{"formula": "beta-MgH2", "sg": "Pa-3", "xc": "DFT-r2SCAN", "volume per atom [Å³ per atom]": 9.1, "lab value": "MgH2 (P42/mnm): volume = 10.27 Å³/atom (diffraction)"}
{"formula": "rhombohedral NaBe4P3", "sg": "R-3m", "xc": "r2SCAN+rVV10", "volume per atom [Å³ per atom]": 14.3}
{"formula": "rhombohedral Sr2Cd3O5", "sg": "R3m", "xc": "DFT-HSE06", "volume per atom [Å³ per atom]": 16.9}
{"formula": "CrB-type YGe", "xc": "DFT-r2SCAN", "volume per atom [Å³ per atom]": 22.8}
{"formula": "orthorhombic SnBr2", "sg": "Pnma", "xc": "optB86b-vdW", "volume per atom [Å³ per atom]": 30.8}
{"formula": "NaPdH", "sg": "P4/mmm", "xc": "DFT-r2SCAN", "volume per atom [Å³ per atom]": 13.9}
{"formula": "tetragonal Ca3Cu2FeN4", "sg": "P-4m2", "xc": "DFT-r2SCAN", "volume per atom [Å³ per atom]": 14.0}
{"formula": "rhombohedral Y2GeI2", "sg": "R-3m", "xc": "HSE06+D3", "volume per atom [Å³ per atom]": 30.9}
{"formula": "monoclinic NiP8", "sg": "C2/m", "xc": "r2SCAN+rVV10", "volume per atom [Å³ per atom]": 17.6}
{"formula": "ZrVO3(PO4)", "sg": "P213", "xc": "DFT-r2SCAN", "volume per atom [Å³ per atom]": 16.3}
{"formula": "Cs3Sc2Cl9", "sg": "R-3c", "xc": "r2SCAN+rVV10", "volume per atom [Å³ per atom]": 29.2, "lab value": "volume = 30.19 Å³/atom (diffraction)"}
{"formula": "tetragonal CaAu4Cd2", "sg": "I4/mmm", "xc": "r2SCAN+rVV10", "volume per atom [Å³ per atom]": 19.9}
{"formula": "hexagonal Th3Al2Si3H", "sg": "P-62m", "xc": "DFT-r2SCAN", "volume per atom [Å³ per atom]": 21.0}
{"formula": "rhombohedral Ag3O", "sg": "R-3c", "xc": "DFT-r2SCAN", "volume per atom [Å³ per atom]": 15.8, "lab value": "Ag3O (P-31m): volume = 15.16 Å³/atom (diffraction)"}
{"formula": "orthorhombic CuAlAsI", "sg": "Pmm2", "xc": "DFT-HSE06", "volume per atom [Å³ per atom]": 26.4}
{"formula": "cubic SrNiH3", "sg": "Pm-3m", "xc": "DFT-r2SCAN", "volume per atom [Å³ per atom]": 9.8}
{"formula": "orthorhombic NaAuSe", "sg": "Pmma", "xc": "DFT-r2SCAN", "volume per atom [Å³ per atom]": 26.0}
{"formula": "NaGaTeSe", "sg": "Cc", "xc": "DFT-r2SCAN", "volume per atom [Å³ per atom]": 29.7}
{"formula": "rhombohedral DyBO3", "sg": "R-3c", "xc": "DFT-r2SCAN", "volume per atom [Å³ per atom]": 11.8}
{"formula": "monoclinic AlNBr4", "sg": "C2/m", "xc": "rev-vdW-DF2", "volume per atom [Å³ per atom]": 28.3}
{"formula": "tetragonal Ca4Tl3F2", "sg": "I4/mmm", "xc": "r2SCAN+rVV10", "volume per atom [Å³ per atom]": 23.4}
{"formula": "rhombohedral Li2RhCu", "sg": "R-3m", "xc": "DFT-r2SCAN", "volume per atom [Å³ per atom]": 12.9}
{"formula": "orthorhombic Ca4In2N", "sg": "Cmmm", "xc": "r2SCAN+rVV10", "volume per atom [Å³ per atom]": 24.5}
{"formula": "tetragonal Rb3TbF6", "sg": "I4/m", "xc": "DFT-r2SCAN", "volume per atom [Å³ per atom]": 21.0}
{"formula": "hexagonal KHgAs", "sg": "P6_3/mmc", "xc": "r2SCAN+rVV10", "volume per atom [Å³ per atom]": 29.0, "lab value": "volume = 29.24 Å³/atom (diffraction)"}
{"formula": "orthorhombic Zr2NbO2N3", "sg": "Cmcm", "xc": "DFT-r2SCAN", "volume per atom [Å³ per atom]": 13.7}
{"formula": "tetragonal Pt3Ga", "sg": "I4/mcm", "xc": "DFT-r2SCAN", "volume per atom [Å³ per atom]": 15.0, "lab value": "Pt3Ga (P4/mbm): volume = 14.76 Å³/atom (diffraction)"}
{"formula": "cubic Nb6CuGe", "sg": "Pm-3", "xc": "DFT-r2SCAN", "volume per atom [Å³ per atom]": 16.8}
{"formula": "tetragonal LaIrC", "sg": "P4/mmm", "xc": "r2SCAN+rVV10", "volume per atom [Å³ per atom]": 19.1}
{"formula": "rhombohedral Zn2Ti3O8", "sg": "R-3m", "xc": "DFT-r2SCAN", "volume per atom [Å³ per atom]": 11.1}
{"formula": "La2PI2", "sg": "P-3m1", "xc": "optB86b-vdW", "volume per atom [Å³ per atom]": 34.8}
{"formula": "orthorhombic Mo2CuBe3", "sg": "Cmcm", "xc": "DFT-r2SCAN", "volume per atom [Å³ per atom]": 10.9}